DFT results

Hf$_{2}$TiMoSi$_{4}$ in Pm
functional: GGA-PBE
density of states within about 0.4 eV of the Fermi level: 0.552 states/eV per atom

zinc-blende InP in F-43m, (110) surface, 16.6 Å film
functional: PBEsol+D3(BJ)
ionization energy: 5.2 eV
lab value: ionisation energy = 5.85 eV ((110) face, photoemission)

Si$_{2}$CGe in Cm, (010) surface plane, film thickness 3.4 Å
functional: GGA-PBEsol
mean distance to the nearest neighbour: 1.933 Å
distance between the film's outermost nuclei: 3.343 Å
shortest distance between two atoms: 1.788 Å

BiSbTe$_{3}$ in R3m, freestanding sheet, thickness 1 layer
functional: optB86b-vdW
computed smallest direct gap: 1.033 eV